Calculated properties

PBE+D3(BJ) predicts that indium monotelluride (P6̄m2, No. 187) has a shear modulus (Hill average) of 13.50 GPa, a Young's modulus (Hill average) of 34.00 GPa, an elastic constant C11 of 50.37 GPa, an elastic constant C12 of 17.96 GPa and an elastic constant C13 of 12.10 GPa.
PET-OMat-S (machine-learned potential) gives Sr2FeVO6 (P4/mmm) a shear modulus (Hill average) of 88.46 GPa, a Young's modulus (Hill average) of 219.2 GPa, an elastic constant C11 of 251.6 GPa, an elastic constant C12 of 82.67 GPa, an elastic constant C13 of 91.98 GPa and an elastic constant C33 of 224.0 GPa.
Experimentally, Zr3N4 (Pnma) has a Young's modulus of 171.5 GPa (film, mean of five paired hardness and modulus readings). MACE-MPA-0 (machine-learned potential) predicts that zirconium(IV) nitride (I4̄3d, No. 220) has a shear modulus (Hill average) of 9.93 GPa, a Young's modulus (Hill average) of 28.36 GPa, an elastic constant C11 of 66.62 GPa, an elastic constant C12 of 64.03 GPa, an elastic constant C44 of 27.23 GPa and a Poisson's ratio (Hill average) of 0.427.
GFN1-xTB (tight binding) predicts that SnSi₅ (P3m1, No. 156) has a shear modulus (Hill average) of 35.68 GPa, a Young's modulus (Hill average) of 92.55 GPa, an elastic constant C11 of 125.6 GPa, an elastic constant C12 of 51.10 GPa, an elastic constant C13 of 44.74 GPa and an elastic constant C33 of 152.2 GPa.
MACE-MPA-0 (machine-learned potential) gives TiCoAl₂ (Fm3̄m, No. 225) (on the lattice of FeCoAl2) a shear modulus (Hill average) of 94.84 GPa, a Young's modulus (Hill average) of 255.8 GPa, an elastic constant C11 of 359.3 GPa, an elastic constant C12 of 243.4 GPa, an elastic constant C44 of 131.9 GPa and a Poisson's ratio (Hill average) of 0.349.
PET-OMat-S (machine-learned potential) predicts that MgNi₃O₄ (R3̄m, No. 166) has a shear modulus (Hill average) of 92.05 GPa, a Young's modulus (Hill average) of 233.7 GPa, an elastic constant C11 of 288.2 GPa, an elastic constant C12 of 105.9 GPa, an elastic constant C13 of 112.3 GPa and an elastic constant C33 of 282.4 GPa.
MACE-MPA-0 (machine-learned potential) gives Hf₂SiN₄ (Fd3̄m, No. 227) (on the lattice of Ge2SiN4) a shear modulus (Hill average) of 146.2 GPa, a Young's modulus (Hill average) of 400.4 GPa, an elastic constant C11 of 686.2 GPa, an elastic constant C12 of 426.0 GPa, an elastic constant C44 of 157.9 GPa and a Poisson's ratio (Hill average) of 0.370.
CHGNet 0.3.0 (machine-learned potential) predicts that YHg (Pm3̄m, No. 221) has a shear modulus (Hill average) of 8.69 GPa, a Young's modulus (Hill average) of 24.86 GPa, an elastic constant C11 of 67.16 GPa, an elastic constant C12 of 55.88 GPa, an elastic constant C44 of 11.61 GPa and a Poisson's ratio (Hill average) of 0.430.
PET-OMat-S (machine-learned potential) gives ScInN₂ (Amm2, No. 38) a shear modulus (Hill average) of 108.1 GPa and a Young's modulus (Hill average) of 269.8 GPa.
DFT-PBEsol gives BaAuInAs₂ (P3m1, No. 156) (remark: doubtful) a shear modulus (Hill average) of 17.02 GPa, a Young's modulus (Hill average) of 46.09 GPa, an elastic constant C11 of 113.7 GPa, an elastic constant C12 of 45.79 GPa, an elastic constant C13 of 26.51 GPa and an elastic constant C33 of 69.83 GPa.
PET-OMAD-S (machine-learned potential) gives WReO₆ (P4/mmm, No. 123) a shear modulus (Hill average) of 126.3 GPa, a Young's modulus (Hill average) of 322.5 GPa, a Poisson's ratio (Hill average) of 0.276, a longitudinal speed of sound in a polycrystal of 7.548 km/s, a transverse speed of sound in a polycrystal of 4.197 km/s and an elastic Debye temperature of 584.6 K.
rev-vdW-DF2 predicts that K₂CuPCl₆ (Fm3̄m, No. 225) has a shear modulus (Hill average) of 16.15 GPa, a Young's modulus (Hill average) of 42.49 GPa, an elastic constant C11 of 58.01 GPa, an elastic constant C12 of 28.57 GPa, an elastic constant C44 of 17.18 GPa and a Poisson's ratio (Hill average) of 0.316.
MACE-MPA-0 (machine-learned potential) gives KHgAs₃O₆ (R3, No. 146) a shear modulus (Hill average) of 4.27 GPa, a Young's modulus (Hill average) of 12.03 GPa, an elastic constant C11 of 24.38 GPa, an elastic constant C12 of 18.62 GPa, an elastic constant C13 of 16.52 GPa and an elastic constant C33 of 52.89 GPa.
MACE-MPA-0 (machine-learned potential) gives Nb6CoCu (Pm-3) a shear modulus (Hill average) of 67.85 GPa, a Young's modulus (Hill average) of 180.3 GPa, an elastic constant C11 of 320.2 GPa, an elastic constant C12 of 103.2 GPa, an elastic constant C44 of 49.07 GPa and a Poisson's ratio (Hill average) of 0.329.
DFT-PBE predicts that cubic aluminium phosphide (on the lattice of GaP) has a shear modulus (Hill average) of 46.59 GPa, a Young's modulus (Hill average) of 116.2 GPa, an elastic constant C11 of 119.9 GPa, an elastic constant C12 of 55.15 GPa and an elastic constant C44 of 59.47 GPa.
SevenNet-0 (machine-learned potential) gives CdMg₃O₄ (Cm, No. 8) a shear modulus (Hill average) of 36.36 GPa, a Young's modulus (Hill average) of 97.91 GPa, a Poisson's ratio (Hill average) of 0.346, a longitudinal speed of sound in a polycrystal of 6.324 km/s, a transverse speed of sound in a polycrystal of 3.066 km/s and an elastic Debye temperature of 432.1 K.
In the lab, W (Im-3m) shows a shear modulus of 148 GPa (drawn), a Young's modulus of 410 GPa (bcc, 293 K), a C11 of 501 GPa (bcc), a C12 of 204 GPa (bcc, 298 K), a C44 of 161 GPa (bcc, single crystal, 298 K) and a Poisson's ratio of 0.28 (polycrystal, 295 K). CHGNet 0.3.0 (machine-learned potential) gives bcc tungsten a shear modulus (Hill average) of 53.55 GPa, a Young's modulus (Hill average) of 150.5 GPa, an elastic constant C11 of 321.0 GPa, an elastic constant C12 of 235.5 GPa, an elastic constant C44 of 62.25 GPa and a Poisson's ratio (Hill average) of 0.405.
PET-OMat-S (machine-learned potential) predicts that PtGeSeTe (P4/mmm, No. 123) has a shear modulus (Hill average) of 32.32 GPa, a Young's modulus (Hill average) of 85.91 GPa, an elastic constant C11 of 137.9 GPa, an elastic constant C12 of 106.4 GPa, an elastic constant C13 of 22.67 GPa and an elastic constant C33 of 178.3 GPa.
PBE+D3(BJ) predicts that BaCl2 (P-62m) has a shear modulus (Hill average) of 15.30 GPa, a Young's modulus (Hill average) of 40.28 GPa, an energy relative to the Pnma structure of 3.22 meV/atom, a Poisson's ratio (Hill average) of 0.317 and a longitudinal speed of sound in a polycrystal of 3.785 km/s.
DFT-r2SCAN gives SrGa₂P₂ (P6₃/mmc, No. 194) a shear modulus (Hill average) of 53.48 GPa, a Young's modulus (Hill average) of 127.3 GPa, an elastic constant C11 of 142.2 GPa, an elastic constant C12 of 31.56 GPa and an elastic constant C13 of 32.61 GPa.
PET-OMAD-S (machine-learned potential) gives Au2BiSn (P-6m2) a shear modulus (Hill average) of 19.81 GPa, a Young's modulus (Hill average) of 55.09 GPa, an elastic constant C11 of 104.6 GPa, an elastic constant C12 of 69.66 GPa, an elastic constant C13 of 69.38 GPa and an elastic constant C33 of 136.1 GPa.
PET-OMat-S+D3(BJ) (machine-learned potential) gives In₅ScN₆ (P31m, No. 157) a shear modulus (Hill average) of 53.61 GPa, a Young's modulus (Hill average) of 141.3 GPa, an elastic constant C11 of 206.8 GPa, an elastic constant C12 of 102.5 GPa, an elastic constant C13 of 86.17 GPa and an elastic constant C33 of 200.1 GPa.
PET-OMat-S (machine-learned potential) predicts that Co₃AlSnS₂ (R3̄m, No. 166) has a shear modulus (Hill average) of 67.06 GPa, a Young's modulus (Hill average) of 167.8 GPa, an elastic constant C11 of 219.3 GPa, an elastic constant C12 of 64.16 GPa, an elastic constant C13 of 54.29 GPa and an elastic constant C33 of 228.7 GPa.
SevenNet-0 (machine-learned potential) predicts that Mo5CrN6 (C2/m) has a shear modulus (Hill average) of 118.7 GPa and a Young's modulus (Hill average) of 317.7 GPa.